Calculated properties

Cl3RhTe6 (R-3c) was studied in r2SCAN+rVV10, where its volume equals 28 Å³/atom.
Within r²SCAN, Tm2Cu3Be (P63/mmc) is found to have a theoretical density of 9.55 g/cm³, a decomposition energy (negative if stable) of 75 meV per atom and a density of states at the Fermi energy of 0.56 per eV per atom.
Ti5Sn2S12 (C2/m) was studied in r2SCAN+rVV10, where its ΔHf equals -1.3 eV atom⁻¹.
Na2CoFeO4 (P2/m) was studied in r²SCAN, where its ΔHf equals -1.6 eV atom⁻¹.
BCo3Hf (Pm-3m) (ISPIN = 1) was studied in r²SCAN, where its volume equals 11 Å³/atom.
Cu3K2O6 (C2/m) was studied in r²SCAN, where its volume equals 15 Å³/atom.
Within r2SCAN+U, CrF6W (C2/m) is found to have a volume of 14 Å³/atom.
Within r²SCAN, tetragonal BFO is found to have a ΔHf of -1.5 eV atom⁻¹.
BRe2W (Pnma) was studied in GGA-PBE, where its theoretical density equals 18.33 g/cm³, its decomposition energy (negative if stable) equals -21 meV per atom, its atomisation energy per atom equals 7.81 eV atom⁻¹ and its density of states at the Fermi energy equals 0.50 per eV per atom.
Within HSE, H4K2NiRb2 (I4/mmm) is found to have a calculated band gap of 0.7 eV.
K2O11V4 (C2/m) (ISPIN = 1) was studied in r2SCAN+U, where its volume equals 23 Å³/atom.
Within HSE, NaRhTe2 (R-3m) is found to have a calculated band gap of 0.7 eV.
In the lab, CsAu (CsCl type, Pm-3m) shows a density of 7.065 g/cm³. Within r²SCAN, caesium auride (Fm-3m) is found to have a theoretical density of 5.69 g/cm³, a decomposition energy (negative if stable) of 58 meV per atom and an atomisation energy per atom of 2.35 eV atom⁻¹.
K3NiSiO5 (Cmc21) was studied in r²SCAN, where its theoretical density equals 2.82 g/cm³, its decomposition energy (negative if stable) equals 68 meV per atom and its atomisation energy per atom equals 4.60 eV atom⁻¹.
Within r²SCAN, Co3LaSi2 (Imma) is found to have a total magnetic moment per atom of 0.0 μB/atom.
Within r2SCAN+rVV10, BaGa2Se6Sn (P1) is found to have a volume of 28 Å³/atom.
Ag3O4S (Fm-3m) was studied in LDA, where its total magnetic moment per atom equals 0.0 μB/atom.
V3Re2F15 (C2) (element: V) was studied in r2SCAN+U+V, where its average U value from linear response theory with r²SCAN equals 6.64 eV and its average metal–ligand intersite Hubbard V from linear response (r2SCAN) equals 1.87 eV.
cubic double perovskite CrO6Sr2Ta was studied in r²SCAN, where its ΔE for O2 release equals 9.41 eV per molecule and its first-step weight loss due to O2 release equals 4.8 %.
When LaCoO3 (R-3c) is measured, the formation enthalpy is -1232 kJ/mol (powder, 298.15 K, acid solution calorimetry). Within r2SCAN+U, lanthanum cobalt oxide (C2/c) is found to have a ΔHf of -2.5 eV atom⁻¹.
Hf4N5I (P-3m1) was studied in GGA-PBE, where its calculated band gap equals 0.5 eV.
In experiments on LiGaTe2 (chalcopyrite, I-42d), the band gap is 2.31 eV. lithium gallium ditelluride (P-42c) was studied in HSE, where its calculated minimum direct band gap equals 1.69 eV.
Within r2SCAN+U, Fe2SbF3 (C2) is found to have a current spin polarization P (maximized over direction) of 0.0 %, a maximum altermagnetic splitting ΔE_max of 0.00 eV, a mean altermagnetic spin-splitting energy ⟨ΔE⟩ of 0.000 eV and an energy of the lowest non-altermagnetic order relative to the lowest altermagnetic order of -37.0 meV per magnetic atom.
Li6S2Se (P-62m) was studied in GGA-PBE, where its volume equals 15 Å³/atom.